At the hybrid DFT (HSE06) level, tungsten chromium oxide (WCr3O12) [Pm] shows a calculated band gap of 2.30 eV.

According to HSEsol, ordered In0.25Ga0.75Se0.5S0.5 [P3m1] has a calculated band gap of 1.72 eV.

At the HSEsol level, cubic Ba2BiTaO6 [Fm-3m] (+1% biaxial strain in the (110) plane) shows a calculated band gap of 3.55 eV. Experimentally, Ba2BiTaO6 (R-3) has a band gap of 3.2 eV (film, 40 nm, optical absorption).

At the HSE06@PBE level, MgZnW2O8 [P2] shows a calculated band gap of 4.88 eV.